| Formula | Symmetry | Case | Functional | Remark | Result | expt. |
|---|---|---|---|---|---|---|
| MoIr7 | Fm-3m | - | GFN1-xTB (tight binding) | - | lowest optical phonon at the zone centre (negative if imaginary) 51.12 cm⁻¹ | - |
| tetragonal Cr3FeAl4 | No. 123 | - | PET-OMat-S (machine-learned potential) | not the ground state | lowest optical phonon at the zone centre (negative if imaginary) 127.7 cm⁻¹ | - |
| rhombohedral ordered Mg0.4Zn0.6S0.8Te0.2 | No. 160 | - | DFT (PBEsol) | - | lowest optical phonon at the zone centre (negative if imaginary) 23.96 cm⁻¹ | - |
| tetragonal perovskite SRO | No. 140 | +1% axial strain in the [001] direction | MACE-MPA-0 (machine-learned potential) | - | lowest optical phonon at the zone centre (negative if imaginary) -60.71 cm⁻¹ | - |
| orthorhombic Pt5Pd | No. 65 | [001]–[100] shear strain: +4.5% | EAM (force field) | - | lowest optical phonon at the zone centre (negative if imaginary) 81.93 cm⁻¹ | - |
| Al4SbP3 | P21 | on the lattice of Al4SbAs3 | DFT (PBEsol) | - | lowest optical phonon at the zone centre (negative if imaginary) 76.99 cm⁻¹ | - |
| tetragonal MoPt2Zn | No. 123 | - | AM05 | - | lowest optical phonon at the zone centre (negative if imaginary) 94.86 cm⁻¹ | - |
| HfNi2Cu | I4/mmm | - | MACE-MPA-0 (machine-learned potential) | - | lowest optical phonon at the zone centre (negative if imaginary) 122.2 cm⁻¹ | - |
| L21 ZrPd2Al | - | (001) biaxial strain, ε = +2% | MACE-MPA-0 (machine-learned potential) | - | lowest optical phonon at the zone centre (negative if imaginary) 88.33 cm⁻¹ | - |
| tetragonal WRu5Si4 | No. 123 | - | PET-MAD-S 1.6 (machine-learned potential) | - | lowest optical phonon at the zone centre (negative if imaginary) 60.18 cm⁻¹ | - |
| trigonal SrV2PdSe8 | No. 147 | - | DFT (PBEsol) | - | lowest optical phonon at the zone centre (negative if imaginary) 37.22 cm⁻¹ | - |
| monoclinic Sr3Al2As4 | No. 15 | under 1 GPa | DFT (PBEsol) | - | lowest optical phonon at the zone centre (negative if imaginary) 55.98 cm⁻¹ | - |
| tetragonal ordered GaP0.25Sb0.75 | No. 115 | - | DFT (PBEsol) | - | lowest optical phonon at the zone centre (negative if imaginary) 46.46 cm⁻¹; mean lattice thermal conductivity at 300 K 15.46 W/(m K); lattice thermal conductivity across the c axis at 300 K 16.84 W/(m K); lattice thermal conductivity along the c axis at 300 K 12.70 W/(m K); mean lattice thermal conductivity at 300 K with a single isotope of each element 15.73 W/(m K) | - |
| orthorhombic Pb2SrS3 | No. 71 | cell parameters taken from Ba2SrS3 | DFT (PBEsol) | - | lowest optical phonon at the zone centre (negative if imaginary) -77.81 cm⁻¹ | - |
| tetragonal ordered LiMg0.5Cd0.5Sb | No. 115 | - | PET-MAD-S 1.6+D3(BJ) (machine-learned potential) | - | lowest optical phonon at the zone centre (negative if imaginary) 66.24 cm⁻¹; mean lattice thermal conductivity at 300 K 4.366 W/(m K); lattice thermal conductivity across the c axis at 300 K 4.777 W/(m K); lattice thermal conductivity along the c axis at 300 K 3.544 W/(m K); mean lattice thermal conductivity at 300 K with a single isotope of each element 4.454 W/(m K) | - |
| CuAsS | P-3m1 | - | DFT (r2SCAN) | - | lowest optical phonon at the zone centre (negative if imaginary) 56.72 cm⁻¹ | - |
| rhombohedral ordered GaSe0.5S0.5 | No. 160 | +0.5% axial strain in the [1-100] direction | HSE06+D3(BJ) | - | lowest optical phonon at the zone centre (negative if imaginary) 24.63 cm⁻¹ | - |
| rhombohedral ordered GeS0.25Se0.25Te0.5 | No. 160 | under 3 GPa | DFT (r2SCAN) | - | lowest optical phonon at the zone centre (negative if imaginary) 50.24 cm⁻¹ | - |
| cubic YLaPdCu | No. 216 | - | HISS | - | lowest optical phonon at the zone centre (negative if imaginary) 50.22 cm⁻¹ | - |
| rhombohedral GaAlB3N5 | No. 160 | (0001) biaxial strain, ε = -0.75% | DFT (PBEsol) | - | lowest optical phonon at the zone centre (negative if imaginary) 123.2 cm⁻¹; mean electronic relative permittivity 5.084; long-wavelength refractive index (mean over directions) 2.255; birefringence (extraordinary less ordinary index) 0.035 | - |
| tetragonal Ta3Pt4 | No. 139 | - | HISS | - | lowest optical phonon at the zone centre (negative if imaginary) 76.45 cm⁻¹ | - |
| Cu2ZnSnS4 | I-42m | - | DFT (r2SCAN) | - | lowest optical phonon at the zone centre (negative if imaginary) 75.22 cm⁻¹; mean lattice thermal conductivity at 300 K 9.796 W/(m K); lattice thermal conductivity across the c axis at 300 K 10.02 W/(m K); lattice thermal conductivity along the c axis at 300 K 9.346 W/(m K); mean lattice thermal conductivity at 300 K with a single isotope of each element 9.924 W/(m K) | thermal conductivity 3 W/(m K) (300 K, measured total conductivity of a poor electrical conductor) |
| tetragonal ZrVRu2 | No. 123 | - | PET-OMat-S (machine-learned potential) | - | lowest optical phonon at the zone centre (negative if imaginary) 110.1 cm⁻¹ | - |
| CrB-type yttrium monosilicide | - | - | SevenNet-0 (machine-learned potential) | - | lowest optical phonon at the zone centre (negative if imaginary) 101.6 cm⁻¹ | - |
| hexagonal NiVP2 | No. 194 | - | hybrid DFT (HSE06) | - | lowest optical phonon at the zone centre (negative if imaginary) 134.9 cm⁻¹ | - |
| tetragonal ReAlSn | No. 107 | - | DFT-LDA | - | lowest optical phonon at the zone centre (negative if imaginary) 155.9 cm⁻¹ | - |
| trigonal RbAgSnCl6 | No. 149 | cell parameters taken from CsAgSnCl6 | hybrid DFT (HSE06) | - | lowest optical phonon at the zone centre (negative if imaginary) 27.91 cm⁻¹ | - |
| IrRhCdPb | F-43m | - | PET-OMat-S (machine-learned potential) | - | lowest optical phonon at the zone centre (negative if imaginary) 93.81 cm⁻¹ | - |
| Mn3CoNi2 | Pmmm | - | PET-OMat-S (machine-learned potential) | not the ground state | lowest optical phonon at the zone centre (negative if imaginary) 123.2 cm⁻¹ | - |
| NiIn2 | I4/mcm | - | hybrid DFT (HSE06) | - | lowest optical phonon at the zone centre (negative if imaginary) 81.36 cm⁻¹ | - |
| hexagonal Cd2MnS3 | No. 186 | (11-20)-plane biaxial strain: +3%, cell clamped out of plane | hybrid DFT (HSE06) | not the ground state | lowest optical phonon at the zone centre (negative if imaginary) 29.08 cm⁻¹ | - |
| tetragonal BaAgSeF | No. 129 | +2% axial strain in the [100] direction | DFT (PBEsol) | - | lowest optical phonon at the zone centre (negative if imaginary) 51.70 cm⁻¹ | - |